{"compound": "β-H2NiO2", "method": "rev-vdW-DF2", "V/N [Å^3/atom]": 7.6, "experimental value": "volume 7.80 Å³/atom (293 K, diffraction)"}